With r²SCAN, we obtain for Bi substituting for Ge in GeSi2C2Sn (space group I-4m2) (1 in 5) a lattice constant a of 3.519 Å, a lattice constant c of 15.32 Å, a mean distance from the doped site to its 4 nearest neighbours of 2.516 Å and a change in volume per atom of 2.407 %. With PBEsol, we obtain for a neutral vacancy on the O sublattice (next to 2 Zr) in Ba2ZrSnO6 (space group P4/mmm) (simulation box of 30 atoms) (remark: doubtful: the moment doesn't fit the electron count, so bands are partly filled on this k-mesh) a net spin moment of the cell of 0.588 μB and a largest spin moment on one atom of 0.043 μB. Calculations on B2 AlRu with BLYP yield a calculated band gap of 0.00 eV. Experimentally, it has a band gap of 0 eV (metallic, no gap). With PBEsol, we obtain for the (10-10) surface of wurtzite copper(I) chloride (space group P6_3mc) (film 9.7 angstroms in thickness) a calculated band gap of 1.24 eV. Experimentally, bulk CuCl (γ) has a band gap of 3.4 eV (direct).